According to PBEsol, ClFeO (space group Pmmn) has a bulk modulus of 24 GPa. In the lab, ClFeO (Pmmn) shows a bulk modulus of 45 GPa (ClFeO type, 6 K, XRD equation of state).
According to rev-vdW-DF2, rhombohedral Br3Cr has a spin moment of Cr of 2.80 μB. When it is measured, the ordered moment is 2.83 μB (rhombohedral BiI3 type, for Cr, polarized neutron diffraction).
At the PET-OMat, harmonic, on a structure that the potential relaxed and DFT didn't level, YbVO4 (space group I41/amd) (remark: without LO-TO splitting) shows a highest zone-center phonon of 879 cm⁻¹. Experimentally, it has a highest zone-centre phonon of 898 cm⁻¹ (Raman).
At the vdW-DF-cx level, GeTe4Zr (space group Cmc2_1) shows a lattice constant a of 3.969 Å, a lattice constant b of 15.816 Å and a lattice constant c of 10.965 Å. When it is measured, a = 3.986, b = 15.95, c = 11.021 Å (orthorhombic layered, single crystal XRD, on the paper's own axes).
At the HSE06+D3 level, Au2Lu (space group I4/mmm) shows a formation energy of -0.90 eV per atom.
At the RPBE level, AlN shows a volume of 10.8 Å³ per atom. In the lab, it shows a volume of 10.43 Å³/atom (diffraction).
According to vdW-DF-cx, Heusler Co2MnSi (space group Fm-3m) has a magnetic moment of 1.25 μB per atom. When it is measured, the saturation moment per atom is 1.27 μB (full-Heusler, bulk).
At the revPBE level, W shows a longitudinal speed of sound of 5.14 km/s, a transverse speed of sound of 2.81 km/s and a Debye temperature of 368 K. As measured, it has a longitudinal speed of sound of 5410 m/s, a transverse speed of sound of 2.89 km/s (ultrasonic) and a Debye temperature of 310 K (bcc, 298 K).
At the LDA level, beta-Mg2Si shows a theoretical band gap of 0.11 eV. When it is measured, the band gap is 0.77 eV (cubic).
At the B3LYP level, I6Rb2Te (space group Fm-3m) shows a theoretical band gap of 2.48 eV. When I6Rb2Te (P4/mnc) is measured, the optical gap is 1.43 eV (optical).
At the r2SCAN level, BiCuOSe (space group P4/nmm) shows an isotropic shear modulus of 32.8 GPa, an isotropic Young's modulus of 87.3 GPa, an isotropic Poisson's ratio of 0.332, an elastic constant C13 of 61.6 GPa, an elastic constant C33 of 107 GPa and an elastic constant C44 of 25.1 GPa. As measured, it has a Young's modulus of 78.8 GPa (polycrystal, 298 K, ultrasonic pulse echo) and a Poisson's ratio of 0.25 (298 K).
At the r²SCAN+D3 level, BaO5Tm2Zn (space group Pnma) shows a static dielectric constant of 17.5. Measurements on it find a static permittivity of 16.1 (at 9.9 GHz).
According to BLYP, half-Heusler BiGdPd has a formation energy of -0.96 eV per atom.
According to PBE+U, Na2MnGe2Se6 (space group I4/mcm) (remark: in its own antiferromagnetic order) has a magnetic moment of 0.00 μB per atom.
According to PBE+D3, BaGd2CuO5 (space group Pnma) has an electronic permittivity of 6.84.
According to r²SCAN+D3, pyrite-type PtSb2 (space group Pa-3) has a lattice constant a of 6.468 Å. In the lab, PtSb2 (Pa-3) shows a = 6.44 Å.